- Sr3Zn6Al3SiGe2 [C2, no. 5]: MS0 density of states within about 0.4 eV of the Fermi energy 0.225 states/eV per atom
- In4HgSe3 [P2/c, no. 13], on the lattice of In4HgTe3: r2SCAN density of states within about 0.4 eV of the Fermi energy 0.326 states/eV per atom
- PdBr2 (palladium(II) bromide) [Pa-3, no. 205]: HSE06 density of states within about 0.4 eV of the Fermi energy 0.504 states/eV per atom
- YLuZr6Cu4 [I4mm]: r2SCAN-L density of states within about 0.4 eV of the Fermi energy 0.908 states/eV per atom
- ZrB12 (zirconium dodecaboride) [Fm-3m, no. 225], +2.4% biaxial strain in the (111) plane, other dimensions held: HSE06 density of states within about 0.4 eV of the Fermi energy 0.089 states/eV per atom, energy difference ΔE with respect to the unstrained lattice 17.74 meV/atom, average in-plane normal stress (+ tensile, − compressive) 14.65 GPa
- Sc2Pt8P [P4/mmm]: TPSS density of states within about 0.4 eV of the Fermi energy 0.386 states/eV per atom
- Rb2LiNiF6 [Fm-3m], spins ferromagnetic: PBEsol (remark: doubtful) density of states within about 0.4 eV of the Fermi energy 0.284 states/eV per atom, spin polarization P close to the Fermi level 85.08 %
- Cd3SnF2 [Cmcm], at 1 GPa: revTPSS density of states within about 0.4 eV of the Fermi energy 0.189 states/eV per atom
- Fe2NiB [I-4]: HSE06 density of states within about 0.4 eV of the Fermi energy 0.326 states/eV per atom, spin polarization P close to the Fermi level -38.14 %, highest spin moment of any atom 3.130 Bohr magnetons
- Mo4Ru6CoNi [Cm, no. 8], +1.5% uniaxial strain along [001], other dimensions held: PBEsol density of states within about 0.4 eV of the Fermi energy 1.051 states/eV per atom, energy difference ΔE with respect to the unstrained lattice 4.236 meV/atom, uniaxial tensile stress (negative in compression) 6.573 GPa
- UFe4Al8 [I4/mmm]: HSE06 density of states within about 0.4 eV of the Fermi energy 0.373 states/eV per atom, spin polarization P close to the Fermi level -24.64 %, highest spin moment of any atom 2.472 Bohr magnetons [expt.: ordered moment = 1.08 μB (for Fe, the antiferromagnetic component of a canted Fe moment, at 4.2 K, by neutron diffraction, on a single crystal)]
- MnAl [P4/mmm], spins 120° spiral: LDA density of states within about 0.4 eV of the Fermi energy 1.034 states/eV per atom, highest spin moment of any atom 1.883 Bohr magnetons, relative total energy (ferromagnetic start = 0) 139.8 meV per Mn atom [expt.: MnAl (τ, P4/mmm): ordered moment = 1.94 μB (for Mn)]
- Mg3Pb3Cu4In4 [Cm], Cm order with 88% unlike pairs: optPBE-vdW density of states within about 0.4 eV of the Fermi energy 0.353 states/eV per atom
- Zr2IrCo [R-3m]: r2SCAN density of states within about 0.4 eV of the Fermi energy 0.501 states/eV per atom, highest spin moment of any atom 1.653 Bohr magnetons
- PuAl3 [R-3m, no. 166], +3.6% uniaxial strain along [11-20], other dimensions held: PBEsol (remark: not the ground state) density of states within about 0.4 eV of the Fermi energy 1.718 states/eV per atom, spin polarization P close to the Fermi level 72.60 %, highest spin moment of any atom 4.841 Bohr magnetons, uniaxial tensile stress (negative in compression) 4.298 GPa
- Mo2ReSnS8 [Amm2]: optB88-vdW density of states within about 0.4 eV of the Fermi energy 0.297 states/eV per atom